First-principles data

Ga7P2As3Sb2 (P1)
functional: HSE
calculated widest gap near the Fermi level: 0.950 eV
calculated gap between filled and empty levels: 0.950 eV

Ir2ZnAl(110) (Fm-3m), d_slab = 8.5 Å
functional: optB88-vdW
work function: 4.91 eV

MoAl4(101) (I4/m), d_slab = 12.4 Å
functional: r²SCAN
surface energy: 1.69 J/m²

Y6Ge2Se3S (P-1), neutral antisite S on the Ge sublattice, 36-site supercell
functional: GGA-PBEsol
density of states within about 0.4 eV of the Fermi level: 0.313 states/eV per atom

La3CoBi (I4/mcm)
functional: WC
density of states within about 0.2 eV of the Fermi level: 0.631 states/eV per atom

Sr2SnF8 (C2/m), Sb substituting for Sn, 1 in 4
functional: HSE
remark: doubtful: two programs disagree under PBEsol
substitution energy: 2.39 eV

AgBiSb2Te4 (I4/mmm)
functional: HSE
formation energy: -0.05 eV per atom

Ga3AlAs2Sb2 (C2), Pb substituting for Ga (site 2 of 2), sublattice concentration 1/12
functional: r2SCAN+rVV10+SOC
remark: doubtful: it includes the strain energy of another functional's geometry
substitution energy: 1.59 eV

Zr2Al (Cmcm)
functional: N12
calculated band gap: 0.00 eV
expt.: Zr2Al (phase not stated): band gap 0 eV (metallic, no gap)

ordered PdGe0.5Si0.5 (P4mm)
functional: r²SCAN
density of states within about 0.2 eV of the Fermi level: 0.233 states/eV per atom
mean Fermi velocity: 7.748 10⁵ m/s

Heusler DyCu2In
functional: GGA-PBEsol
lattice constant a: 6.534 Å
expt.: a = 6.593 Å (diffraction)

SrCaHgAs2(010) (Cmc2_1), d_slab = 17.0 Å
functional: SG4
remark: doubtful: it includes the strain energy of another functional's geometry
surface energy: 0.73 J/m²

Pt2Si (P31m), Pb substituting for Si (9-fold site), sublattice concentration 1/9
functional: DFT-LDA
density of states within about 0.4 eV of the Fermi level: 0.190 states/eV per atom

Cu3N (Pm-3m), V substituting for Cu, 1 in 24
functional: optB86b-vdW
remark: doubtful: it includes the strain energy of another functional's geometry
substitution energy: 0.42 eV

rock-salt NpS, neutral S interstitial, 32-site supercell
functional: rMS-RPBEl
density of states within about 0.4 eV of the Fermi level: 2.701 states/eV per atom
spin polarisation near the Fermi level: 82.40 %
net spin moment of the cell: 66.21 μB
largest spin moment on one atom: 3.868 μB

Ta2AuAl (Immm), Cu substituting for Au, sublattice concentration 1/9
functional: GGA-PBEsol
substitution energy: 0.79 eV